Compound, Space group, Case, Method, Remark, Result, experiment
CdHgZnS3, P3m1, -, GGA-PBE, -, elastic Debye temperature 219.5 K, -
RuIr3O8, R-3, "-2.4% biaxial strain parallel to (0001), zero out-of-plane strain", AM05, -, "energy relative to the unstrained cell 29.05 meV/atom; mean in-plane stress, positive in tension -20.96 GPa", -
Cd4Zn2S3Se3, P3m1, "+1.5% biaxial strain parallel to (0001), zero out-of-plane strain", PET-OMAD-S (machine-learned potential), -, "energy relative to the unstrained cell 4.201 meV/atom; mean in-plane stress, positive in tension 1.783 GPa", -
Hf2SnSiO8, I-4m2, "(001) biaxial strain, ε = +1%", DFT-LDA, -, volume 12 Å³ per atom, -
Ni2InAs, Pmn21, -, PET-OMat-S (machine-learned potential), -, bulk modulus 110 GPa, -
Si4GeC3, P-43m, +0.5% [111] uniaxial strain, LAK, doubtful, density of states within about 0.2 eV of the Fermi level 0.083 states/eV per atom, -
Cd7ZnS8, P3m1, -, Stillinger-Weber (force field), -, volume 24 Å³ per atom, -
Al2PSb, R3m, -, GGA-PBE, without LO-TO splitting, top optical phonon 405 cm⁻¹, -
A15 V3Si, Pm-3n, "(001) biaxial strain, ε = +1%", SevenNet-0 (machine-learned potential), -, volume 13 Å³ per atom, unstrained V3Si (Pm-3n): volume = 13.30 Å³/atom (diffraction)
Tl2ClI, -, ultrathin sheet, DFT-LDA, doubtful, ionization potential 4.8 eV, -
Ba2VNbO6, P4/mmm, +1.5% uniaxial strain along [001], GGA-PBEsol, -, "density of states within about 0.2 eV of the Fermi level 0.281 states/eV per atom; spin polarisation near the Fermi level 37.81 %; energy relative to the unstrained cell 2.007 meV/atom; uniaxial stress, positive in tension 3.496 GPa", -
YbZnS2, R-3m, 2 GPa, GGA-PBE, -, mean electron mass 0.32 electron masses, -